cubic UPd4Al (F-43m)
functional: rMS-RPBEl
cell volume per atom: 17 Å³/atom

trigonal ordered MgS0.125Se0.875 (P3m1), biaxially strained by -1.5% in the (0001) plane
functional: HSE06
ε_zz (z normal to the (0001) plane): 1.386 %

tetragonal La2Ag4Al3Si (P-4m2)
functional: HSE06
remark: doubtful: it includes the strain energy of another functional's geometry
E_f: -0.4 eV atom⁻¹

zircon-type BiVO4, biaxially strained by +1.2% in the (001) plane
functional: PBEsol
cell volume per atom: 14 Å³/atom
experiment: unstrained BiVO4 (I41/amd): volume = 14.63 Å³/atom (diffraction)

cubic ordered ZrRhSb0.25As0.75 (P-43m)
functional: OFR2
reciprocal of the direction-averaged inverse hole effective mass: 0.370 m0

trigonal Zr6Ge2N (P-31m)
functional: PBEsol
cell volume per atom: 20 Å³/atom

NbMo3S2Se6 (P-6m2)
functional: GFN1-xTB (tight binding)
remark: doubtful: it relaxed to a cell whose proportions differ from the given one's by over 8%; without LO-TO splitting
highest optical phonon frequency at Γ: 352 cm⁻¹

zinc-blende GaN (F-43m), +1.6% uniaxial strain along [110]
functional: HSE06+BSE
RI at 589 nm (incl. excitons): 2.579
experiment: unstrained GaN (zincblende, F-43m): refractive index = 2.5 (at 413 nm)

LN-type ZnSnO3, uniaxial [1-100] strain of +3.6%
functional: PET-OMat-S (machine-learned potential)
E(ε) − E(0): 9.299 meV/atom
tension-positive uniaxial stress: 6.995 GPa

rhombohedral LiYPo2 (R-3m)
functional: LDA (VWN)
reciprocal of the direction-averaged inverse hole effective mass: 0.239 m0

rhombohedral Cu2ScInO4 (R-3m)
functional: r2SCAN
cell volume per atom: 13 Å³/atom

thiospinel NiCo2S4, biaxially strained by -2% in the (001) plane
functional: r2SCAN
calculated density: 5.163 g/cc
average nearest-neighbor distance: 2.162 angstrom
distance from nickel to the closest atom in its first coordination shell: 2.138 angstrom
longest center-to-vertex distance in the Ni coordination polyhedron: 2.138 angstrom
ε_zz (z normal to the (001) plane): 1.750 %

rhombohedral Ba6Ni5O15 (R32), P = 9 GPa
functional: mBJ
max. atomic spin moment m_s: 1.784 μ_B

monoclinic FeCoMn4 (P21/m)
functional: PET-OMat-S (machine-learned potential)
remark: doubtful: it relaxed to a cell whose proportions differ from the given one's by over 8%
bulk modulus: 124 GPa

orthorhombic ordered Mg0.75Zn0.125Cd0.125Pt (Cmmm)
functional: LDA
remark: doubtful: it includes the strain energy of another functional's geometry
E_f: -0.8 eV atom⁻¹

tetragonal ordered CdGe0.5Si0.5As2 (I-42m)
functional: PBEsol
near-Fermi-level density of states (DOS, window half-width ≈ 0.2 eV): 0.179 states/eV per atom

cubic Ba2MgSeO6 (Fm-3m)
functional: LDA
bulk modulus: 142 GPa

PbSi7C3Ge5 (R3m), at 12 GPa
functional: HSE06
near-Fermi-level density of states (DOS, window half-width ≈ 0.4 eV): 0.073 states/eV per atom

trigonal NbCr3Al2C2 (P3m1), biaxially strained by -2% in the (0001) plane
functional: r2SCAN
remark: doubtful: the average over energy may be far from the value at the Fermi level itself, and can even change the other way
near-Fermi-level density of states (DOS, window half-width ≈ 0.2 eV): 0.630 states/eV per atom

triclinic ScBiSe3 (P-1), using the ScBiS3 cell parameters
functional: r2SCAN
calculated band-gap energy: 1.2 eV

rhombohedral CdAlAsTe (R3m)
functional: PBEsol
calculated band-gap energy: 0.4 eV

monoclinic C12H6Te6 (C2/c)
functional: rVV10
cell volume per atom: 18 Å³/atom

trigonal CdBAsO5 (P3121)
functional: HSE06
E_f: -1.7 eV atom⁻¹

orthorhombic MgHg2SSe2 (Cmc21)
functional: HSE12s
calculated smallest direct gap: 1.387 eV
reciprocal of the direction-averaged inverse hole effective mass: 0.333 m0